We ran DFT (r2SCAN) on Ca4CuAuN2 (Amm2) and found that its volume is 19.4 Å³/atom. When PdNb3S6 (P6322) is calculated with DFT (r2SCAN), the volume is 18.2 Å³/atom. We ran DFT (r2SCAN) on MgP4 (P41212) and found that its volume is 19.7 Å³/atom. In experiments on MgP4 (P21/c), the volume is 19.46 Å³/atom (diffraction). When Ag2ZnCl5 (C2/c) is calculated with r²SCAN+rVV10, the volume is 25.1 Å³/atom. We ran r²SCAN+rVV10 on Na3La3UTe8 (R-3m) and found that its volume is 35.8 Å³/atom. When Ra4CeMn3O12 (R-3m) is calculated with r²SCAN+U, the volume is 14.6 Å³/atom. We ran DFT (r2SCAN) on Y4MgCu5 (P4/mmm) and found that its volume is 19.8 Å³/atom. We ran DFT (r2SCAN) on Sc3GaS (Pnma) and found that its volume is 19.9 Å³/atom. We ran DFT (r2SCAN) on EuGdCuS3 (Cmcm) and found that its volume is 21.6 Å³/atom. When Ca2Ni3Cu4 (Fmmm) is calculated with DFT (r2SCAN), the volume is 14.6 Å³/atom. We ran DFT (r2SCAN) on BaCa3Ga2 (Cmmm) and found that its volume is 36.5 Å³/atom. When TmPd2In (Fm-3m) is calculated with DFT (r2SCAN), the volume is 18.6 Å³/atom.